## Co2FeAl (Fm-3m)
HSE06 results
density of states within about 0.4 eV of the Fermi level: 0.330 states/eV per atom
spin polarisation near the Fermi level: -16.38 %
largest spin moment on one atom: 3.153 μB
expt.: CoFe0.5Al0.5 (Pm-3m): ordered moment 2.68 μB (film, 10 nm, for Fe, 300 K, XMCD sum rules)

## LuNiAl2 (#63)
vdW-DF-C09 results
density of states within about 0.4 eV of the Fermi level: 0.425 states/eV per atom

## powellite (calcium molybdenum oxide)
SG4 results
hole mass (harmonic mean over directions): 2.162 m_e

## CaCdP (#12)
vdW-DF3-opt1 results
remark: doubtful: it includes the strain energy of another functional's geometry
formation energy: -0.75 eV per atom

## rock-salt SnTe (Fm-3m)
SevenNet-0 (machine-learned potential) results
volume: 32.9 Å³ per atom
expt.: volume 31.11 Å³/atom (diffraction)

## chalcopyrite copper indium selenide
r2SCAN results
volume: 24.6 Å³ per atom
expt.: volume 24.26 Å³/atom (diffraction)

## Po3Bi2, free-standing 2D crystal, two layers, parallel, Po over Po
LDA results
remark: doubtful: the gap is so narrow that the bands may be crossed or inverted
computed smallest direct gap: 0.426 eV

## Sr2MgZnN (P4/mmm)
r2SCAN results
density: 3.853 g/cm³
mean distance to the nearest neighbour: 2.588 Å
lattice constant a: 5.364 Å
lattice constant c: 4.178 Å
mean distance from Sr to its 2 nearest neighbours: 2.682 Å